Simulation summary

Mg2Mn3Si5P10 [P1]; DFT (r2SCAN); energy of formation: -0.4 eV/atom
F6NaRb2Zr [I4/mmm, #139]; DFT (r2SCAN); volume: 17 Å³/atom
NiPrSi2 [Cmcm, #63]; DFT (PBE); energy of formation: -0.8 eV/atom
KNd2NiO5 [Immm, #71]; r2SCAN+U; volume: 14 Å³/atom
LaY2Ge6 [Immm]; DFT (r2SCAN); energy above competing phases: 45 meV/atom
Rb2ScSbS4 [R-3m]; r2SCAN+rVV10; energy of formation: -1.4 eV/atom
CaZrCoSi [Pmc21]; DFT (r2SCAN); density: 4.18 g/cm³; energy above competing phases: 174 meV/atom; cohesive energy: 4.73 eV/atom; states at Fermi level: 0.47 per eV per atom
CrMoO6V [Pmn2_1, #31]; r2SCAN+U; volume: 10 Å³/atom
F5H4K [C222_1, #20]; hybrid DFT (HSE06); calculated least direct gap: 9.92 eV
CaRh3Si2 [Imma, #74], non-spin-polarized; DFT (r2SCAN); volume: 16 Å³/atom
Mn2Pt3Sn3Ti [Imm2, #44]; r2SCAN+rVV10; net moment: 0.8 μB/atom
Cl8Sr2Zr [P2_1/c, #14]; r2SCAN+rVV10; density: 2.87 g/cm³; cohesive energy: 4.39 eV/atom
thiogallate-type Al2CdS4; DD-RSH-CAM with spin-orbit coupling; calculated excess of the least direct gap over the band gap by DD-RSH-CAM: 0.04 eV
LiO3Ru [R3c, #161]; hybrid DFT (HSE06); calculated least direct gap: 1.87 eV; density: 5.43 g/cm³
C3H6P2O3 [Pmn21]; r2SCAN+D4; volume: 11 Å³/atom; vs measured: volume = 11.12 Å³/atom (173 K, diffraction)
TiTaO4 [Cmmm]; DFT (PBE); volume: 11 Å³/atom